r²SCAN+D3 predicts that Ni2MnIn [Fm-3m] has an energy of formation of -0.22 eV/atom. In the lab, it shows a formation enthalpy of -0.2539 eV/atom (298 K, direct reaction calorimetry).
AM05 predicts that Rb2In2(Te4O10)(TeO3)2 [P-1] has a lattice constant a of 5.808 Å, a lattice constant b of 7.697 Å, a lattice constant c of 11.159 Å, a cell angle α of 78.82 degrees, a cell angle β of 89.81 degrees and a cell angle γ of 72.58 degrees.
vdW-DF3-opt2 gives Th7Rh3 [#186] an energy of formation of -0.57 eV/atom. Experimentally, it has a formation enthalpy of -757.3 kJ/mol (hexagonal, 298 K).
r²SCAN+D3 gives beta-Ti3Au a lattice constant a of 5.053 Å. Experiment gives it a = 5.089 Å (A15).
G0W0 from HSE06 predicts that orthorhombic yttrium orthoferrite [#62] (after r2SCAN+U structural relaxation) has a calculated band gap of 4.42 eV. In experiments on it, the band gap is 2.6 eV (n-type electrode).
HSEsol predicts that hcp Cd [P63/mmc] has an elastic constant C33 of 58.2 GPa, an elastic constant C44 of 27.8 GPa and an elastic constant C66 of 45.0 GPa. Measurements on it find a C33 of 51.3 GPa (hcp, single crystal), a C44 of 18.5 GPa (hcp, single crystal) and a C66 of 37.74 GPa (single crystal, 300 K).
DD-r²SCANH with spin-orbit coupling predicts that CsTa3O6(SeO3)2 [#164] (single point on the r2SCAN geometry) has a calculated band gap of 5.28 eV.
HSEsol gives LuIr2 [Fd-3m] an energy of formation of -0.86 eV/atom.